{"compound": "MnNi₆Al", "space_group": "P4/mmm, tetragonal", "method": "MACE-MPA-0 (machine-learned potential)", "volume per atom [Å^3/atom]": 11.4}
{"compound": "ferberite (FeWO4)", "space_group": "P2/c", "system": "spins alternating (001) planes", "method": "LAK", "largest local spin magnetic moment μ_spin [μ_B]": 3.767, "observed": "FeWO4 (P2/c): ordered moment 4.75 μB (for Fe, 30 K, neutron powder diffraction)"}
{"compound": "WMo₂N₃", "space_group": "P3̄m1, trigonal", "system": "(0001) plane strained biaxially by +1.6%", "method": "PBEsol", "DOS within ~0.4 eV of E_F [states/eV per atom]": 0.467, "E_strained − E_unstrained [meV per atom]": 10.74, "average in-plane stress (tensile positive) [GPa]": 11.06}
{"compound": "BiSb₃Se₄Te₂", "system": "sheet, biaxially strained in plane by +0.8%", "method": "PBE", "E_strained − E_unstrained [meV per atom]": 0.858, "mean in-plane 2D stress (positive = tensile) [N/m]": 0.571}
{"compound": "GaGeSbSe₄", "space_group": "I4̄m2, tetragonal", "method": "LDA", "mass density [g/cc]": 6.038, "average distance from each atom to its closest neighbor [Å]": 2.667, "cell length a [Å]": 5.488, "cell parameter along the c axis [Å]": 10.59, "mean distance between the Se site and its first-shell neighbors [Å]": 2.724}
{"compound": "half-Heusler ErPtBi", "method": "PBE", "DOS within ~0.2 eV of E_F [states/eV per atom]": 1.875, "average Fermi velocity [10⁵ m/s]": 1.132, "spin polarization around the Fermi energy [%]": -80.94, "largest local spin magnetic moment μ_spin [μ_B]": 2.607}
{"compound": "Pb3Zr2TiO9", "space_group": "Pm", "method": "PBE", "volume per atom [Å^3/atom]": 14.5}
{"compound": "B2 CoAl", "space_group": "Pm3̄m, cubic", "method": "r2SCAN+rVV10", "enthalpy of formation [eV atom⁻¹]": -0.57, "observed": "formation enthalpy -113 kJ/mol"}
{"compound": "InGaAlSb₃", "space_group": "P3m1, trigonal", "system": "biaxially strained by +1.5% in the (0001) plane, cell otherwise fixed", "method": "PBE", "minimum optical phonon frequency ω_min at the Γ point (imaginary modes negative) [cm^-1]": 35.45}
{"compound": "Au₃CuSn₄", "space_group": "P2/m, monoclinic", "system": "(010) plane strained biaxially by -1.6%", "method": "r2SCAN", "volume per atom [Å^3/atom]": 21.6}
{"compound": "cubic perovskite CsCdF₃", "space_group": "Pm3̄m, cubic", "method": "PBE", "cell length a [Å]": 4.561, "mass density [g/cc]": 5.290, "average distance from each atom to its closest neighbor [Å]": 2.470, "observed": "a = 4.47 Å, density 5.639 g/cm³ (perovskite (cubic), 298 K, X-ray)"}
{"compound": "Zr5CuPb3", "space_group": "P63/mcm", "method": "PBE", "cell length a [Å]": 8.784, "cell parameter along the c axis [Å]": 5.956, "mass density [g/cc]": 9.524, "average distance from each atom to its closest neighbor [Å]": 2.866, "smallest first-neighbour distance of copper [Å]": 2.712, "longest Cu–neighbour distance in the first coordination sphere [Å]": 2.978}
{"compound": "AsF₅", "space_group": "I4/m, tetragonal", "system": "at 0.5 GPa", "method": "PBE+D3(BJ)", "cell length a [Å]": 6.410, "cell parameter along the c axis [Å]": 3.852, "mass density [g/cc]": 3.565, "average distance from each atom to its closest neighbor [Å]": 1.760, "smallest first-neighbour distance of fluorine [Å]": 1.727, "longest F–neighbour distance in the first coordination sphere [Å]": 1.926}
{"compound": "MoAl12", "space_group": "Im-3", "system": "-2% uniaxial strain along [111]", "method": "SevenNet-0 (machine-learned potential)", "E_strained − E_unstrained [meV per atom]": 1.145, "σ_uniaxial (tensile > 0) [GPa]": -1.067}
{"compound": "Hf₂ZrNbSe₈", "space_group": "P3̄m1, trigonal", "method": "PBE", "remark": "doubtful: it includes the strain energy of another functional's geometry", "enthalpy of formation [eV atom⁻¹]": -1.21}
{"compound": "PtCu₃Al₆", "space_group": "Pm, monoclinic", "method": "PET-MAD-S 1.6 (machine-learned potential)", "enthalpy of formation [eV atom⁻¹]": -0.43}
{"compound": "InAl₂As₃", "space_group": "C222, orthorhombic", "system": "-1.6% [010] uniaxial strain", "method": "HSE06@PBE", "calculated minimum vertical band gap [eV]": 1.822}
{"compound": "LaYNi₂O₆", "space_group": "P4/mmm, tetragonal", "method": "LDA", "remark": "doubtful: it includes the strain energy of another functional's geometry", "enthalpy of formation [eV atom⁻¹]": -2.40}
{"compound": "Li₅TaO₅", "space_group": "C2/m, monoclinic", "method": "r2SCAN", "volume per atom [Å^3/atom]": 9.6}
{"compound": "LaPd₂P₂", "space_group": "I4/mmm, tetragonal", "method": "AM05", "DOS within ~0.2 eV of E_F [states/eV per atom]": 0.296}
{"compound": "NbWS₂Se₂", "space_group": "P6̄m2, hexagonal", "system": "at 1.5 GPa", "method": "GFN1-xTB (tight binding)", "volume per atom [Å^3/atom]": 16.9}
{"compound": "MgZn₄Te₅", "space_group": "R3m, rhombohedral", "method": "PBE", "enthalpy of formation [eV atom⁻¹]": -0.54}
{"compound": "BaSrHf₂O₆", "space_group": "P4/mmm, tetragonal", "system": "(110) plane strained biaxially by +3%", "method": "PBEsol", "strain perpendicular to the (110) plane [%]": -1.959}
{"compound": "MgMnSeTe", "space_group": "Pmm2", "method": "PBEsol+U", "remark": "not the ground state; without LO-TO splitting", "ω_max(Γ) [cm^-1]": 270}
{"compound": "Zn2PbSb", "space_group": "Pm", "method": "revPBE", "DOS within ~0.2 eV of E_F [states/eV per atom]": 0.396, "average Fermi velocity [10⁵ m/s]": 9.317}
{"compound": "ScYAlN₃", "space_group": "Imm2, orthorhombic", "method": "PBE", "reciprocal of the direction-averaged inverse hole effective mass [mₑ]": 0.424}
{"compound": "S", "space_group": "P3₁21, trigonal", "method": "PBE", "remark": "doubtful: it relaxed to a cell whose proportions differ from the given one's by over 8%", "isotropic shear modulus μ (Hill approximation) [GPa]": 3.90, "Young's modulus (Voigt–Reuss–Hill average) [GPa]": 9.78, "elastic constant C11 [GPa]": 2.33, "elastic constant C12 [GPa]": 0.87, "elastic constant C13 [GPa]": 1.39, "observed": "S (Fddd): Young's modulus 19.5 GPa; S (orthorhombic, Fddd): shear modulus 5.3 GPa (single crystal, 298 K, isotropic average)"}
{"compound": "paraelectric LiNbO₃", "space_group": "R3̄c, rhombohedral", "system": "(0001) plane strained biaxially by -4.5%", "method": "HSE06@PBE", "calculated E_gap [eV]": 4.59, "observed": "unstrained LiNbO3 (R3c): optical gap 3.9 eV (single crystal)"}
{"compound": "Sc₂SeTe₂", "space_group": "P6̄m2, hexagonal", "system": "biaxially strained by +2% in the (0001) plane, cell otherwise fixed", "method": "PET-OMAD-S (machine-learned potential)", "E_strained − E_unstrained [meV per atom]": 10.52, "average in-plane stress (tensile positive) [GPa]": 2.727}
{"compound": "SnSiO₄", "space_group": "P2₁, monoclinic", "system": "(100) plane strained biaxially by +0.8%", "method": "MACE-MPA-0 (machine-learned potential)", "volume per atom [Å^3/atom]": 18.6}
{"compound": "Sr2TiRuO6", "space_group": "P4/mmm", "method": "LDA", "DOS within ~0.2 eV of E_F [states/eV per atom]": 0.361}
{"compound": "HfTi₂GeO₈", "space_group": "Imm2, orthorhombic", "method": "GLLB-SC", "electron band mass [mₑ]": 1.05}